Task: estimate the GGA-PBEsol result for ReSTe (space group F$\bar{4}$3m, #216).
Answer: volume per atom 21 Å3/atom
When ReSTe (F-43m) is measured, the volume is 21.11 Å³/atom (296 K, diffraction).

Task: estimate the LDA result for Sn$_3$HfS$_4$Se$_4$ (space group P3m1, #156).
Answer: electron effective mass m* 0.54 mₑ

Task: estimate the PET-OMAD-S (machine-learned potential) result for Ti2S (space group P-3m1).
Answer: G$_{Hill}$ 66.08 GPa, polycrystalline Young's modulus (Hill) 168.1 GPa, elastic tensor component C$_{11}$ 214.2 GPa, elastic tensor component C$_{12}$ 47.68 GPa, elastic tensor component C$_{13}$ 93.12 GPa and elastic tensor component C$_{33}$ 215.8 GPa

Task: estimate the r²SCAN result for La$_4$Ba$_2$SO$_7$ (space group R3m, #160).
Answer: E$_f$ -3.3 eV per atom

Task: estimate the GGA-PBEsol result for BiSrRb (space group P4/nmm, #129).
Answer: volume per atom 46 Å3/atom

Task: estimate the HSE06 result for Ga$_4$N$_3$P (space group Pm, #6) (same cell size and shape as Al$_4$N$_3$P).
Answer: calculated energy gap 0.7 eV

Q: What does r²SCAN give for Pb$_2$GeSi$_7$ (space group Imm2, #44)?
A: The elastic Debye temperature θ$_D$ is 359.3 K.

Task: estimate the SCAN result for Cu$_2$TiMg (space group P4/mmm, #123).
Answer: net magnetization 0.1 Bohr magnetons per atom

Task: estimate the LDA result for Na$_2$Li$_2$SeTe (space group P4mm, #99).
Answer: calculated smallest valence-to-conduction band gap at the same k-point 1.563 eV

Q: What does GGA-PBEsol give for LiAuH2 (space group R-3m) (-2% uniaxial strain along [11-20])?
A: The volume per atom is 10 Å3/atom.

Task: estimate the HSE06 result for VCrPt4 (space group Pmmm) (+3% uniaxial strain along [010]).
Answer: calculated energy gap 0.0 eV

Q: What does PET-OMAD-S (machine-learned potential) give for Cu$_2$BaAs$_2$ (space group P4/nmm, #129) (+3.6% shear, axes [001] and [100]) (remark: without LO-TO splitting)?
A: The highest-frequency Γ mode without LO–TO splitting is 193 cm⁻¹.

Q: What does r²SCAN give for Ga$_2$ZnSe$_3$Te (space group P1, #1)?
A: The total (electronic + ionic) dielectric constant is 10.

Q: What does HSE06 give for LuPd (space group Cmcm)?
A: The calculated energy gap is 0.0 eV.

Task: estimate the rVV10 result for TiTe3 (space group P21/m).
Answer: calculated energy gap 0.0 eV

Task: estimate the GGA-PBEsol result for Zn$_3$Cd$_2$MgSe$_6$ (space group P3m1, #156).
Answer: E$_f$ -0.7 eV per atom